Computed values

Calculations on Ba3Sr (Pmm2, orthorhombic) with mBEEF yield a volume per atom of 65.6 Å³ per atom.
With r2SCAN meta-GGA, we obtain for GeHgS2 (P-3m1) a volume per atom of 22.9 Å³ per atom.
Calculations on tellurium disulfide (C2, monoclinic) with r²SCAN+D3(BJ) (remark: doubtful: it relaxed to a cell whose proportions differ from the given one's by over 8%) yield a volume per atom of 27.1 Å³ per atom.
Calculations on CsKLuInCl6 (R3) with DFT (PBEsol) yield a volume per atom of 32.4 Å³ per atom.
With r²SCAN+D3(BJ), we obtain for GaAl3PAs3 (Cm, monoclinic) (-1.5% equibiaxial strain in (010)) a volume per atom of 21.5 Å³ per atom.
With HSE12s+SOC, we obtain for Zr3PdCu2Al3 (P-62m, hexagonal) a volume per atom of 17.0 Å³ per atom.
Calculations on Al3InSe4 (Pm-3m, cubic) (+0.8% uniaxial deformation along [110]) with PET-MAD-S 1.6 (machine-learned potential) yield a volume per atom of 21.3 Å³ per atom.
With DFT (PBEsol), we obtain for SrZn2N2 (P-3m1, trigonal) a volume per atom of 13.3 Å³ per atom.
With r2SCAN meta-GGA, we obtain for LaAg2Zn (R-3m, rhombohedral) a volume per atom of 22.6 Å³ per atom.
With BEEF-vdW, we obtain for SrPtCuZn (R3m, rhombohedral) a volume per atom of 22.4 Å³ per atom.
With MACE-MPA-0 (machine-learned potential), we obtain for Ca2AuAs (R3m, rhombohedral) a volume per atom of 28.7 Å³ per atom.
Calculations on Ca3AsBr3 (Pm-3m, cubic) with r2SCAN meta-GGA yield a volume per atom of 29.8 Å³ per atom.
Calculations on Zr4S3Se2Te3 (P3m1) with rVV10 yield a volume per atom of 26.6 Å³ per atom.
Calculations on AgCd2AlTe4 (I-42m, tetragonal) with DFT (PBEsol) yield a volume per atom of 32.0 Å³ per atom.
Calculations on 1T-SnSe2 (P-3m1) (+4.5% uniaxial strain along [11-20]) with PET-OMat-S+D3(BJ) (machine-learned potential) (remark: doubtful: it relaxed to a cell whose proportions differ from the given one's by over 8%) yield a volume per atom of 25.3 Å³ per atom. In experiments on unstrained SnSe2 (P-3m1), the volume is 25.73 Å³/atom (diffraction).
Calculations on Sc4PSb3 (Cmmm) with r2SCAN meta-GGA yield a volume per atom of 23.7 Å³ per atom.
Calculations on BaCu2S2 (I4_1/amd, tetragonal) with PET-OMAD-S (machine-learned potential) yield a volume per atom of 24.1 Å³ per atom. Experimentally, BaCu2S2 (Pnma) has a volume of 19.51 Å³/atom (diffraction).
Calculations on ZnCdTe2 (Cm, monoclinic) with DFT (PBEsol) yield a volume per atom of 30.9 Å³ per atom.
With HSE06 hybrid DFT, we obtain for InGa2AlSb4 (Amm2) (-1% biaxial strain in the (100) plane) a volume per atom of 30.1 Å³ per atom.
With r2SCAN meta-GGA, we obtain for Cr2Mn (Cmcm, orthorhombic) a volume per atom of 11.0 Å³ per atom.
Calculations on tungsten (P6/mmm, hexagonal) with EAM (force field) (remark: doubtful: it relaxed to a cell whose proportions differ from the given one's by over 8%) yield a volume per atom of 17.1 Å³ per atom. In the lab, W (Im-3m) shows a volume of 15.85 Å³/atom (298 K, diffraction).
With r2SCAN meta-GGA, we obtain for CdZn6O7 (R3m, rhombohedral) a volume per atom of 12.4 Å³ per atom.
With rev-vdW-DF2, we obtain for zinc silicon nitride (R3m, rhombohedral) (at 20 GPa) a volume per atom of 9.7 Å³ per atom.
Calculations on CaSrNF (R3m, rhombohedral) with HSE06 hybrid DFT yield a volume per atom of 17.9 Å³ per atom.